{"compound": "hcp technetium", "method": "r2SCAN+rVV10", "average volume per atom [Å³/atom]": 14, "measured": "volume 14.30 Å³/atom (diffraction)"}
{"compound": "GaFe3H", "space_group": "No. 221", "system": "double counting: fixed, kelvin: 600", "method": "PBEsol+DMFT at 600 K with a fixed double counting", "magnetic-ion contribution to the states at the poorer edge of the DMFT gap (0 if there is no gap or a wide band sets it) [%]": 0.0}
{"compound": "NaTaO3 (sodium tantalum oxide)", "space_group": "No. 227", "method": "DFT-r2SCAN", "remark": "without LO-TO splitting", "highest-frequency Γ mode without LO–TO splitting [cm⁻¹]": 907}
{"compound": "SeIBr", "space_group": "No. 8", "method": "r2SCAN+rVV10", "calculated minimum direct band gap [eV]": 0.31}
{"compound": "Pd5HgP", "space_group": "P4/mmm", "method": "DFT-PBEsol", "electrical resistivity of a square nanowire 8 nm wide at room temperature [μΩ cm]": 24.8}
{"compound": "phenakite-type AlLiGeO4", "method": "r2SCAN, of the electrons alone, at long wavelengths", "birefringence Δn": 0.018, "optical refractive index": 1.636}
{"compound": "ordered Sn0.5Ge0.5F2", "space_group": "No. 4", "method": "DFT-HSE06", "calculated minimum direct band gap [eV]": 4.68}
{"compound": "NbTiZr2Sb2", "space_group": "No. 115", "method": "DFT-r2SCAN", "ρ_calc [g cm⁻³]": 7.56, "E_coh [eV/atom]": 5.28, "N(EF) [per eV per atom]": 0.597}
{"compound": "SnBaI4", "space_group": "No. 13", "method": "r2SCAN+rVV10", "ρ_calc [g cm⁻³]": 4.84, "E_coh [eV/atom]": 3.19}
{"compound": "NbAu3Te4", "space_group": "No. 194", "method": "DFT-r2SCAN", "formation enthalpy [eV/atom]": -0.1}
{"compound": "SnAlTe", "space_group": "No. 166", "system": "temperature: 600, doping: 20", "method": "DFT-r2SCAN", "n-type conductivity mass at 600 K and a doping level of 10²⁰ cm⁻³ [m₀]": 0.33, "Fermi surface complexity factor at 600 K for an electron concentration of 10²⁰ cm⁻³": 6.1, "(S²σ)_max for electron doping along the highest-PF axis (CRTA, τ = 10 fs, T = 600 K) [μW/(cm K²)]": 49.3, "conductivity effective mass at a hole concentration of 10²⁰ cm⁻³ and 600 K [m₀]": 0.39, "p-type Fermi surface complexity factor Nv*K* at 10²⁰ cm⁻³ and 600 K": 0.6}
{"compound": "CaCl2-type platinum(IV) oxide", "method": "r2SCAN+rVV10", "formation enthalpy [eV/atom]": -0.7, "measured": "PtO2 (phase not stated): formation enthalpy -134 kJ/mol, or -0.464 eV/atom (298 K)"}